Crystal  Symmetry  System  Theory  Theoretical electronic band gap [eV]  measured
ordered GaP0.5As0.5  P3m1  -  HSE06@PBE  1.62  GaP0.5As0.5 (alloy, F-43m): band gap = 2.0 eV (300 K)
CdZn3Se2Te2  Pm  +2.4% biaxial strain in the (001) plane  HSE06@PBE  1.34  -
BeSc2P2S  P-6m2  -  PBE  0.41  -
Ca3SbN  Pm-3m  -2% uniaxial strain along [110]  HSE06@PBE  1.22  -